## rhombohedral ordered Sc<sub>0.5</sub>Al<sub>0.5</sub>N (No. 166)
PBE results
cell volume per atom: 10.0 Å³ per atom

## tetragonal RuTiO<sub>4</sub> (No. 113)
r2SCAN+U results
ΔH<sub>f</sub>: -2.26 eV atom⁻¹

## cubic GaAuRb<sub>2</sub>Cl<sub>6</sub> (No. 225)
r2SCAN+rVV10 results
ΔH<sub>f</sub>: -1.50 eV atom⁻¹

## HoPt2Ge2 (P4/nmm)
PBE results
density: 12.48 g/cm^3
energy above the convex hull of competing phases: 24 meV atom⁻¹
N(E<sub>F</sub>): 0.60 per eV per atom

## MnNbI6 (P-31m)
r2SCAN+U+rVV10 results
remark: the magnetic order is undecided
min(E<sub>non</sub>-FM) − E<sub>FM</sub>: 0.0 meV per magnetic atom

## hexagonal PrN (No. 194)
PBE results
density: 6.20 g/cm^3
energy above the convex hull of competing phases: 48 meV atom⁻¹
expt.: PrN (cubic, Fm-3m): density 7.46 g/cm³ (298 K)

## orthorhombic LiBO<sub>2</sub> (No. 33)
DD-RSH-CAM results
theoretical band gap E<sub>g</sub>: 12.46 eV
expt.: LiBO2 (P21/c): optical gap 7.56 eV (vacuum-UV transmission cutoff)

## triclinic Fe<sub>4</sub>Ni<sub>3</sub>Li<sub>4</sub>O<sub>11</sub> (No. 1)
r2SCAN+U results
max. atomic moment: 3.96 μ_B
volume magnetization μ<sub>0M</sub>: 0.00 T
min(E<sub>non</sub>-FM) − E<sub>FM</sub>: -89 meV per magnetic atom